Simulation summary

Experimentally, MgCO3 (R-3c) at ambient pressure has a volume of 9.31 Å³/atom (297 K, diffraction). LDA predicts that magnesite (magnesium carbonate) (space group No. 167) (P = 5 GPa) has a volume of 9 Å³/atom.

PET-MAD-S 1.6 (machine-learned potential) predicts that GaZn$_2$LiO$_4$ (space group No. 121) has a volume of 11 Å³/atom.

As measured, OsB2 (Pmmn) at ambient pressure has a volume of 9.18 Å³/atom (diffraction). PBEsol predicts that orthorhombic osmium diboride (space group No. 59) (P = 1.5 GPa) has a volume of 9 Å³/atom.

AM05 predicts that MgAu2Al (space group P4/mmm) has a volume of 17 Å³/atom.

r²SCAN gives NbRb$_3$O$_4$ (space group No. 139) a volume of 18 Å³/atom.

HISS predicts that Ca2VO3 (space group Immm) (+1.6% uniaxial strain along [010]) has a volume of 12 Å³/atom.

PBEsol+D3(BJ) predicts that GaBaPO (space group No. 156) has a volume of 21 Å³/atom.

HSE06 predicts that In$_7$N$_3$As$_3$Sb (space group No. 44) (under uniaxial strain of -0.8% in the [001] direction) has a volume of 23 Å³/atom.

In experiments on Rb2SeCl6 (Fm-3m), the volume is 27.59 Å³/atom (diffraction). PBEsol predicts that Rb2SeCl6 (space group Fm-3m) has a volume of 28 Å³/atom.

rMS-RPBEl gives CdRh2In (space group Fm-3m) a volume of 16 Å³/atom.

r²SCAN predicts that Ca4SeTe3 (space group R3m) has a volume of 42 Å³/atom.

GAM predicts that Zn$_2$RhCoHf$_8$ (space group No. 139) has a volume of 19 Å³/atom.